Within DFT-r2SCAN, Li2GaAlGe2 (space group F-43m) (remark: doubtful: it includes the strain energy of another functional's geometry) is found to have an energy relative to the R3m order of 0.129 meV/atom. zinc-blende ZnS (under biaxial strain of -3.6% in the (001) plane) was studied in DFT (LDA), where its lowest optical phonon at the zone centre (negative if imaginary) equals 304.5 cm⁻¹. Within MACE-MPA-0 (machine-learned potential), NiSbS (space group P213) (under biaxial strain of +0.8% in the (001) plane) is found to have a volume of 17.8 Å³/atom. In experiments on unstrained NiSbS (P213), the volume is 17.41 Å³/atom (diffraction). 2H-CuInO2 (space group P63/mmc) was studied in DFT-PBE, where its volume equals 14.2 Å³/atom. Measurements on CuInO2 (R-3m) find a volume of 13.60 Å³/atom (diffraction). Within GFN1-xTB (tight binding), face-centered cubic W is found to have a volume of 16.9 Å³/atom. Experiment gives W (Im-3m) a volume of 15.85 Å³/atom (diffraction). Within DFT-r2SCAN, Ti2NbMoC4 (space group P2/m) is found to have a volume of 10.5 Å³/atom. CoPt3Si4 (space group I4mm) was studied in DFT-PBE, where its density equals 11.25 g/cm³, its mean distance to the nearest neighbour equals 2.405 Å, its lattice constant a equals 4.744 Å, its lattice constant c equals 9.921 Å and its mean distance from the Co site to its 6 nearest neighbours equals 2.451 Å. Within DFT (LDA), BN (space group Fmm2) (under biaxial strain of -0.75% in the (010) plane) is found to have a lowest optical phonon at the zone centre (negative if imaginary) of 750.0 cm⁻¹. K2Sn2O3 (space group I213) (+1.6% (111) biaxial strain, out-of-plane dimension fixed) was studied in WC (remark: doubtful), where its mean electron mass equals 0.73 m_e. Within DFT-r2SCAN, Ta5NbN3 (space group Cm) (under biaxial strain of +2% in the (001) plane) (remark: doubtful) is found to have an energy relative to the unstrained cell of 16.82 meV/atom. tetragonal YC2 (space group I4/mmm) (+2% biaxial strain in the (100) plane) was studied in DFT-PBE, where its theoretical band gap equals 0.00 eV. In experiments on unstrained YC2 (I4/mmm), the band gap is 0 eV (a metal, no gap). NbTa3Si4 (space group Pmm2) was studied in DFT-PBE, where its density of states within about 0.2 eV of the Fermi level equals 0.373 states/eV per atom.